YCo3Ni2 (space group P6/mmm) by DFT (PBEsol) -> magnetic moment 0.78 μB per atom
U2SbAsSe2 (space group P-4m2), 1 + 1 superlattice by BEEF-vdW -> magnetic moment 0.88 μB per atom
Co2PtPdCuSi (space group Pmm2), 1/1 superlattice by PBEsol+SOC -> magnetic moment 0.45 μB per atom
Mn2NiPdAl4 (space group Pmmm), 1 + 1 superlattice by DFT-LDA -> magnetic moment 0.46 μB per atom
InCrFCl2 (space group P4/mmm) by r2SCAN meta-GGA -> magnetic moment 0.80 μB per atom
RbGdSeS (space group P2/m) by DFT (PBEsol) -> magnetic moment 1.75 μB per atom
Cs2NiRhS4 (space group P2/m), 1/1 superlattice by WC -> magnetic moment 0.11 μB per atom
Co3Ru3Al5Ge (space group Cmmm), 2/2 superlattice by DFT (PBEsol) -> magnetic moment 0.02 μB per atom
MnS2 (space group P-3m1) by rev-vdW-DF2 -> magnetic moment 0.94 μB per atom
Mn2Fe4SnSi (space group P4/mmm), 1/1 superlattice by PBEsol+SOC -> magnetic moment 0.75 μB per atom
Y2FeAg (space group P4/mmm) by MVS -> magnetic moment 0.41 μB per atom
FePd2Ag (space group P4/mmm) by v2-sregTM -> magnetic moment 0.90 μB per atom
CoIrAl2 (space group P4/mmm), 1 + 1 superlattice by HSE06 hybrid DFT -> magnetic moment 0.19 μB per atom
YErPd2As2P2 (space group P4mm), 1 + 1 superlattice by PBEsol+SOC -> magnetic moment 0.29 μB per atom
Y2Co3RuGe4 (space group P-4m2) by r2SCAN meta-GGA -> magnetic moment 0.10 μB per atom
MgMnSe2 (space group P4/nmm), 2 + 2 superlattice by HSE06 hybrid DFT (remark: not the ground state) -> magnetic moment 1.25 μB per atom
Ni (nickel) by TM -> magnetic moment 0.67 μB per atom; vs experiment: saturation moment per atom 0.6 μB (fcc)
Heusler FeCo2Ge (space group Fm-3m) by r2SCAN meta-GGA -> magnetic moment 1.50 μB per atom; vs experiment: saturation moment per atom 1.525 μB (polycrystal, magnetometry)
NaCuMnSe2 (space group P3m1) by SCAN -> magnetic moment 1.00 μB per atom
Cu3FeSe4 (space group P-43m) by AM05 -> magnetic moment 0.38 μB per atom
Ag2AlFeS4 (space group I-4) by DFT (PBEsol) -> magnetic moment 0.58 μB per atom
PtRhCo8 (space group P21/m), 2/2 superlattice by SOGGA -> magnetic moment 1.45 μB per atom
CeCuSi (space group P63/mmc) by DFT (PBEsol) -> magnetic moment 0.30 μB per atom; vs experiment: saturation moment per atom 0.4 μB (powder, 4.2 K, magnetization to 35 T extrapolated to zero field)
TiWCoCu (space group Pm) by BEEF-vdW (remark: doubtful) -> magnetic moment 0.07 μB per atom